Calculated properties

| crystal | space group | case | experiment | method | remark | result |
|---|---|---|---|---|---|---|
| Nb2ZrTiO8 | P-42m, #111 | - | - | DFT (PBE) | - | lowest optical phonon frequency at Γ (imaginary shown as negative) 46.87 cm^-1 |
| B2NAs | P-6m2, #187 | with the lattice vectors of B2NP | - | DFT-LDA | - | computed VBM–CBM gap 0.17 eV |
| Al4P3N | P-43m, #215 | - | - | DFT (PBE) | - | compression modulus 97 GPa |
| Ge3N4 | I-43d | - | Ge3N4 (rhombohedral, R-3): density = 5.25 g/cm³ (pycnometry) | DFT (PBEsol) | - | mass per unit volume 5.766 g cm⁻³; mean NN distance 1.848 Å; unit-cell edge length a 6.808 Å; Ge-site bond length averaged over the 4 nearest neighbours 1.848 Å |
| Sc2InN3 | Immm, #71 | -3.6% uniaxial deformation along [100], cell otherwise fixed | - | DFT (PBE) | - | CBM effective mass 0.40 m_0 |
| Na2NiO2 | Immm | +3% uniaxial strain along [100] | - | DFT (PBEsol) | - | computed VBM–CBM gap 0.51 eV |
| zirconium chloride | P2/c, #13 | (010) plane strained biaxially by -1.2% | - | HSE06@PBE | - | computed VBM–CBM gap 5.18 eV |
| gold sesquioxide | Fdd2, #43 | - | volume = 12.95 Å³/atom (diffraction) | SevenNet-0 (machine-learned potential) | - | atomic volume 14.2 Å^3/atom |
| TaSe4 | P4/mcc, #124 | - | - | PET-OMAD-S (machine-learned potential) | without LO-TO splitting | maximum zone-center phonon frequency (no LO-TO splitting) 222 cm^-1 |
| B2 NiSi | Pm-3m | - | - | DFT (PBE) | doubtful: it includes the strain energy of another functional's geometry | total energy with respect to the P213 structure 122.3 meV atom⁻¹ |
| Ru2NiCo | R-3m, #166 | - | - | PET-OMat-S (machine-learned potential) | - | ΔH_f 0.18 eV atom⁻¹ |
| Sc2GaAlO6 | P-6m2, #187 | - | - | DFT-LDA | - | m_h* (harmonic average over directions) 1.103 m_0; G_VRH 99.34 GPa; aggregate Young's modulus Y (VRH) 258.4 GPa; C11 338.4 GPa; C12 165.7 GPa |